Q: What does HSE06 hybrid DFT give for ditantalum pentoxide (C2/m)?
A: The formation energy is -2.83 eV/atom.
Measurements on Ta2O5 (phase not stated) find a formation enthalpy of -2099.6 kJ/mol.

Task: estimate the HSE06 hybrid DFT result for Bi7SbSi6O24 (R3).
Answer: volume 14.6 Å³/atom

Task: estimate the r2SCAN meta-GGA result for the Zr-Be-Al compound Zr2BeAl3 (R-3m).
Answer: bulk modulus 122 GPa

Task: estimate the r2SCAN meta-GGA result for alpha-LiAlO2 (R-3m).
Answer: volume 8.0 Å³/atom
In experiments on LiAlO2 (P41212), the volume is 10.52 Å³/atom (diffraction).